Task: estimate the Boltzmann equation in r²SCAN result for rhombohedral Sc3GaO6 [R-3].
Answer: relative coherence contribution to the lattice thermal conductivity at 300 K (BTE, r2SCAN) 6.36 %, ratio of largest to smallest principal lattice thermal conductivity at 300 K from the phonon Boltzmann equation at the r²SCAN level 1.09, lowest principal lattice thermal conductivity at 300 K from the phonon Boltzmann equation with r2SCAN force constants 12.03 W/mK, mean relative spectral width of the phonon modes at 300 K from Boltzmann transport theory at the r²SCAN level 1.53 %, direction-averaged lattice contribution to the thermal conductivity at 300 K from Boltzmann transport theory at the r2SCAN level 12.73 W/mK and average lattice thermal conductivity at 300 K for a grain size of 20 nm (r2SCAN) 4.63 W/mK

Q: What does Boltzmann equation in r²SCAN+rVV10 give for tetragonal Ga4GeBi2Te [I-42m]?
A: The relative coherence contribution to the lattice thermal conductivity at 300 K (BTE, r2SCAN) is 0.73 % and the mean phonon Γ/ω (r2SCAN+vdW, 300 K) is 1.0 %.

Q: What does Boltzmann equation in r²SCAN+rVV10 give for rhombohedral ZnInAsTe [R3m]?
A: The relative coherence contribution to the lattice thermal conductivity at 300 K (BTE, r2SCAN) is 0.59 %, the ratio of largest to smallest principal lattice thermal conductivity at 300 K from the phonon Boltzmann equation at the r²SCAN level is 1.24, the lowest principal lattice thermal conductivity at 300 K from the phonon Boltzmann equation with r2SCAN force constants is 10.56 W/mK, the mean relative spectral width of the phonon modes at 300 K from Boltzmann transport theory at the r²SCAN level is 1.57 % and the average lattice thermal conductivity at 300 K (r2SCAN+rVV10) is 12.3 W/mK.

Task: estimate the Boltzmann equation in r²SCAN result for trigonal BaZnO2 [P3121].
Answer: relative coherence contribution to the lattice thermal conductivity at 300 K (BTE, r2SCAN) 9.00 %, ratio of largest to smallest principal lattice thermal conductivity at 300 K from the phonon Boltzmann equation at the r²SCAN level 1.16, lowest principal lattice thermal conductivity at 300 K from the phonon Boltzmann equation with r2SCAN force constants 2.70 W/mK, mean relative spectral width of the phonon modes at 300 K from Boltzmann transport theory at the r²SCAN level 3.20 % and lattice thermal conductivity (κxx + κyy + κzz)/3 at 300 K in r2SCAN 2.84 W/mK

Task: estimate the Boltzmann equation in r²SCAN result for Li2SeO4 [R-3].
Answer: relative coherence contribution to the lattice thermal conductivity at 300 K (BTE, r2SCAN) 12.94 %, ratio of largest to smallest principal lattice thermal conductivity at 300 K from the phonon Boltzmann equation at the r²SCAN level 1.60, r2SCAN phonon thermal conductivity κph in the direction of poorest heat conduction at 300 K 3.51 W/mK, mean relative spectral width of the phonon modes at 300 K from Boltzmann transport theory at the r²SCAN level 2.14 % and direction-averaged lattice contribution to the thermal conductivity at 300 K from Boltzmann transport theory at the r2SCAN level 4.21 W/mK

Q: What does Boltzmann equation in r²SCAN give for tetragonal BeGeAs2 [I-42d]?
A: The relative coherence contribution to the lattice thermal conductivity at 300 K (BTE, r2SCAN) is 0.31 %, the ratio of largest to smallest principal lattice thermal conductivity at 300 K from the phonon Boltzmann equation at the r²SCAN level is 1.03, the lowest principal lattice thermal conductivity at 300 K from the phonon Boltzmann equation with r2SCAN force constants is 45.25 W/mK, the mean relative spectral width of the phonon modes at 300 K from Boltzmann transport theory at the r²SCAN level is 0.24 % and the lattice thermal conductivity (κxx + κyy + κzz)/3 at 300 K in r2SCAN is 46.1 W/mK.

Q: What does Boltzmann equation in r²SCAN give for PrHfSbO6 [P312]?
A: The relative coherence contribution to the lattice thermal conductivity at 300 K (BTE, r2SCAN) is 2.87 %, the ratio of largest to smallest principal lattice thermal conductivity at 300 K from the phonon Boltzmann equation at the r²SCAN level is 1.36, the lowest principal lattice thermal conductivity at 300 K from the phonon Boltzmann equation with r2SCAN force constants is 5.10 W/mK, the mean relative spectral width of the phonon modes at 300 K from Boltzmann transport theory at the r²SCAN level is 1.36 % and the lattice thermal conductivity (κxx + κyy + κzz)/3 at 300 K in r2SCAN is 6.32 W/mK.

Task: estimate the Boltzmann equation in r²SCAN result for V8O [P42/mnm].
Answer: relative coherence contribution to the lattice thermal conductivity at 300 K (BTE, r2SCAN) 1.34 % and mean fractional phonon linewidth ⟨Γ/ω⟩ at T = 300 K from r²SCAN 0.3 %

Q: What does Boltzmann equation in r²SCAN+rVV10 give for tetragonal AgCu2SbS4 [I-42m]?
A: The relative coherence contribution to the lattice thermal conductivity at 300 K (BTE, r2SCAN) is 10.40 % and the mean phonon Γ/ω (r2SCAN+vdW, 300 K) is 3.2 %.

Task: estimate the Boltzmann equation in r²SCAN result for Sc2InO [Cmcm].
Answer: relative coherence contribution to the lattice thermal conductivity at 300 K (BTE, r2SCAN) 1.25 % and mean relative spectral width of the phonon modes at 300 K from Boltzmann transport theory at the r²SCAN level 0.97 %

Q: What does Boltzmann equation in r²SCAN give for orthorhombic CaF2 [Pnma]?
A: The relative coherence contribution to the lattice thermal conductivity at 300 K (BTE, r2SCAN) is 23.36 %, the lattice thermal conductivity anisotropy κ_max/κ_min at 300 K (r2SCAN) is 1.07, the r2SCAN phonon thermal conductivity κph in the direction of poorest heat conduction at 300 K is 2.72 W/mK, the mean fractional phonon linewidth ⟨Γ/ω⟩ at T = 300 K from r²SCAN is 4.6 % and the direction-averaged lattice contribution to the thermal conductivity at 300 K from Boltzmann transport theory at the r2SCAN level is 2.83 W/mK.
Measurements on CaF2 (Fm-3m) find a thermal conductivity of 10 W/(m K) (295 K).

Task: estimate the Boltzmann equation in r²SCAN result for beta-AgGaO2.
Answer: relative coherence contribution to the lattice thermal conductivity at 300 K (BTE, r2SCAN) 38.82 %, ratio of largest to smallest principal lattice thermal conductivity at 300 K from the phonon Boltzmann equation at the r²SCAN level 1.35, lowest principal lattice thermal conductivity at 300 K from the phonon Boltzmann equation with r2SCAN force constants 0.74 W/mK, mean relative spectral width of the phonon modes at 300 K from Boltzmann transport theory at the r²SCAN level 6.77 % and direction-averaged lattice contribution to the thermal conductivity at 300 K from Boltzmann transport theory at the r2SCAN level 0.86 W/mK

Task: estimate the Boltzmann equation in r²SCAN result for brownmillerite Sr2In2O5 [Ima2].
Answer: relative coherence contribution to the lattice thermal conductivity at 300 K (BTE, r2SCAN) 18.57 %, ratio of largest to smallest principal lattice thermal conductivity at 300 K from the phonon Boltzmann equation at the r²SCAN level 1.10, lowest principal lattice thermal conductivity at 300 K from the phonon Boltzmann equation with r2SCAN force constants 2.37 W/mK, mean relative spectral width of the phonon modes at 300 K from Boltzmann transport theory at the r²SCAN level 4.06 % and lattice thermal conductivity (κxx + κyy + κzz)/3 at 300 K in r2SCAN 2.49 W/mK

Task: estimate the Boltzmann equation in r²SCAN result for rhombohedral Al6Ge5 [R-3c].
Answer: relative coherence contribution to the lattice thermal conductivity at 300 K (BTE, r2SCAN) 4.26 %, ratio of largest to smallest principal lattice thermal conductivity at 300 K from the phonon Boltzmann equation at the r²SCAN level 1.13, lowest principal lattice thermal conductivity at 300 K from the phonon Boltzmann equation with r2SCAN force constants 6.21 W/mK, mean fractional phonon linewidth ⟨Γ/ω⟩ at T = 300 K from r²SCAN 1.9 % and lattice thermal conductivity (κxx + κyy + κzz)/3 at 300 K in r2SCAN 6.48 W/mK

Task: estimate the Boltzmann equation in r²SCAN result for HgCd4S5 [R3m].
Answer: relative coherence contribution to the lattice thermal conductivity at 300 K (BTE, r2SCAN) 4.72 %, ratio of largest to smallest principal lattice thermal conductivity at 300 K from the phonon Boltzmann equation at the r²SCAN level 2.32, lowest principal lattice thermal conductivity at 300 K from the phonon Boltzmann equation with r2SCAN force constants 1.40 W/mK, mean relative spectral width of the phonon modes at 300 K from Boltzmann transport theory at the r²SCAN level 2.44 % and lattice thermal conductivity (κxx + κyy + κzz)/3 at 300 K in r2SCAN 2.62 W/mK

Q: What does Boltzmann equation in r²SCAN give for monoclinic ordered Hf0.5Zr0.5O2 [P21/c]?
A: The relative coherence contribution to the lattice thermal conductivity at 300 K (BTE, r2SCAN) is 2.87 %, the ratio of largest to smallest principal lattice thermal conductivity at 300 K from the phonon Boltzmann equation at the r²SCAN level is 1.33, the lowest principal lattice thermal conductivity at 300 K from the phonon Boltzmann equation with r2SCAN force constants is 12.85 W/mK, the mean relative spectral width of the phonon modes at 300 K from Boltzmann transport theory at the r²SCAN level is 1.77 % and the lattice thermal conductivity (κxx + κyy + κzz)/3 at 300 K in r2SCAN is 14.5 W/mK.